Calculated properties

optPBE-vdW run on MnPd2Pb (Fm-3m), in the MnPd2Sn lattice finished: average DOS within approximately ±0.2 eV of the Fermi level = 0.522 states/eV per atom, avg. Fermi velocity v_F = 5.812 10⁵ m/s, degree of spin polarisation around E_F = -10.74 %, maximum local spin moment = 3.900 μB
r2SCAN run on scandium monotelluride (P6_3/mmc), under biaxial strain of +1.6% in the (0001) plane, other dimensions fixed (remark: without LO-TO splitting) finished: highest optical phonon frequency at Γ = 205 cm⁻¹
HSE12s run on Co4Ga3Ge (P4/mmm), +1% strain along [110], no Poisson relaxation finished: magnetic moment = 0.97 μB per atom
HISS run on Mg4IrCu (I422), under 10 GPa pressure finished: lowest Γ-point phonon frequency excluding acoustic modes (imaginary reported as negative) = 130.5 cm⁻¹
HSE06 run on ZrRhPtPd (Pmmm) finished: formation energy = -1.04 eV/atom
HSE06 run on In3GaP4 (P3m1) finished: calculated minimum direct band gap = 1.311 eV; vs experiment: In0.75Ga0.25P (P63mc): band gap 1.6 eV (nanostructure, 10 K, photoluminescence assigned to band-to-band emission)
PBEsol run on NiPtF6 (R-3), biaxially strained by +1.5% in the (10-10) plane finished: V/N = 12.1 Å³/atom; vs experiment: unstrained NiPtF6 (R-3): volume 12.00 Å³/atom (diffraction)
HISS+SOC run on Nb2ZnGa5 (Cmmm) finished: average DOS within approximately ±0.2 eV of the Fermi level = 0.218 states/eV per atom
HSE06 run on AgAlSiSe4 (I-4) finished: calculated band gap = 2.86 eV
HSE06 run on In4SiGeS2Te4 (Amm2), at 1.5 GPa finished: calculated band gap = 0.00 eV
r2SCAN run on SrZrP2O8 (P-3m1) finished: V/N = 14.0 Å³/atom
r²SCAN+D3(BJ) run on Zn4In3HgAl4 (I4mm) finished: energy relative to the composition-weighted average of ZnInAl and ZnHgAl in their P4/nmm forms = 0.963 meV/atom
MACE-MPA-0 (machine-learned potential) run on Li2LaAlO4 (I-42m), biaxially strained by +2.4% in the (110) plane finished: ΔE vs. the undeformed cell = 5.658 meV/atom, average of the two in-plane principal stresses (tension taken as positive) = 3.090 GPa
PBEsol run on CsKPt3Se4 (Fmm2) finished: hole eff. mass (directional harmonic avg.) = 0.725 m_e, isotropic shear modulus μ (Hill approximation) = 6.82 GPa, aggregate Young's modulus Y (VRH) = 18.18 GPa, maximum zone-centre phonon frequency ω_max of the modelled cell = 237.3 cm⁻¹, energy relative to the composition-weighted average of K2Pt3Se4 and Cs2Pt3Se4 in their Fmmm forms = 4.479 meV/atom, ν (Hill average) = 0.332
PBEsol run on BaCaZn2Cd2 (P-3m1) finished: average DOS within approximately ±0.2 eV of the Fermi level = 0.870 states/eV per atom, isotropic shear modulus μ (Hill approximation) = 8.29 GPa, aggregate Young's modulus Y (VRH) = 23.15 GPa, C11 = 69.17 GPa, C12 = 34.81 GPa, C13 = 26.65 GPa
HSE06 run on Sr2FeO2F2 (I4/mmm), uniaxially strained by -1.2% along [110] finished: lowest Γ-point phonon frequency excluding acoustic modes (imaginary reported as negative) = 118.7 cm⁻¹
PET-OMAD-S (machine-learned potential) run on silicon (Ia-3) finished: lowest Γ-point phonon frequency excluding acoustic modes (imaginary reported as negative) = 107.0 cm⁻¹
PET-OMAD-S (machine-learned potential) run on TaNb2Mo5 (I4/mmm) finished: V/N = 16.0 Å³/atom
HSE06 run on Hf2Au3Li (P4mm) finished: average DOS within approximately ±0.2 eV of the Fermi level = 0.372 states/eV per atom
r2SCAN run on Ba3SrMg2S6 (Cm) finished: calculated band gap = 2.60 eV
LDA run on Al2Ga2SiO8 (C2/m) finished: calculated band gap = 3.39 eV
AM05 run on NiCu (Pmmn) finished: average DOS within approximately ±0.4 eV of the Fermi level = 1.268 states/eV per atom, degree of spin polarisation around E_F = -24.83 %, maximum local spin moment = 0.259 μB
WC run on Mn2InGe (P4/mmm) finished: average DOS within approximately ±0.2 eV of the Fermi level = 0.596 states/eV per atom, avg. Fermi velocity v_F = 3.078 10⁵ m/s, degree of spin polarisation around E_F = -19.01 %, maximum local spin moment = 1.907 μB
PET-OMat-S+D3(BJ) (machine-learned potential) run on SbN9 (R-3), under 4 GPa pressure (remark: without LO-TO splitting) finished: highest optical phonon frequency at Γ = 2275 cm⁻¹